We ran LDA on γ-TeO2 (P212121) (+4.5% shear strain between [010] and [001]) (remark: doubtful: it relaxed to a cell whose proportions differ from the given one's by over 8%) and found that its theoretical Eg (direct) is 2.956 eV. As measured, unstrained TeO2 (alpha-TeO2 (paratellurite), P41212) has a smallest direct gap of 3.79 eV (powder, diffuse reflectance spectroscopy).
When BaAg2GaSn (Imm2) is calculated with PBEsol, the volume is 24.2 Å³ per atom.
We ran PBEsol on Mg2GaPN4 (Pmn2_1) (remark: doubtful) and found that its reciprocal of the direction-averaged inverse hole effective mass is 1.492 m0.
When Ti2TaMoNb2C6 (C2) (-1.5% biaxial strain in the (001) plane, other dimensions held) is calculated with r2SCAN, the average nearest-neighbor distance is 2.162 angstrom, the smallest first-neighbour distance of titanium is 2.149 angstrom and the largest Ti–ligand distance in the first coordination shell is 2.189 angstrom.
We ran HISS+SOC on SnGe2Si6C (Cm) and found that its theoretical energy gap is 1.15 eV.
When Pd3Se2 (R32) (at 10 GPa) is calculated with HSEsol, the electronic DOS in a window of about ±0.2 eV centered on the Fermi energy is 0.259 states/eV per atom.
When VWS2Se2 (Cm) is calculated with rVV10, the volume is 19.5 Å³ per atom.
We ran MACE-MPA-0 (machine-learned potential) on Cd3HgS3Se (Amm2) and found that its volume is 27.5 Å³ per atom.